Simulation summary

At the HSE06 level, As₃P (space group Pmm2) shows a computed energy band gap of 0.00 eV.
At the HSE06 level, RbHg2RuBr8 (space group P-1) shows a computed energy band gap of 1.89 eV.
At the r2SCAN level, NiCo₂Y (space group R-3m) shows a computed energy band gap of 0.00 eV.
At the GW (G0W0 from r²SCAN) level, Ga2AlN3 (space group Imm2) shows a computed energy band gap of 4.19 eV. Experiment gives Ga2AlN3 (alloy, P63mc) a band gap of 4.09 eV (film, photoluminescence peak).
According to HSE06, MnHCl3 (space group P-1) has a computed energy band gap of 4.72 eV.
According to HSE06, PtK₂CsO₂ (space group Pnnm) has a computed energy band gap of 1.65 eV.
At the HSE06 level, KMnF₄·H₂O (space group C2/c) shows a computed energy band gap of 3.74 eV.
At the HSE06 level, C₈H₁₄N₄O₄S₂Zn (space group C2/c) shows a computed energy band gap of 3.79 eV.
At the HSE06 level, C₁₉H₁₃N₅O₂ (space group Cc) shows a computed energy band gap of 4.54 eV.
At the HSE06 level, scandium oxyfluoride (space group Fddd) shows a computed energy band gap of 6.66 eV.
At the HSE06 level, Rb3NaV2O7 (space group C2/m) shows a computed energy band gap of 5.07 eV.
According to HSE06, CuCsF₄ (space group I4/mcm) has a computed energy band gap of 4.16 eV.
According to HSE06, Rh₄MgSr (space group F-43m) has a computed energy band gap of 0.00 eV.
At the HSE06 level, AgPdS₂O₈ (space group C2/m) shows a computed energy band gap of 1.23 eV.
At the HSE06 level, VSbO2F6 (space group P-1) shows a computed energy band gap of 4.79 eV.
According to HSE06, CrCoCu₂O₄ (space group P-3m1) has a computed energy band gap of 2.54 eV.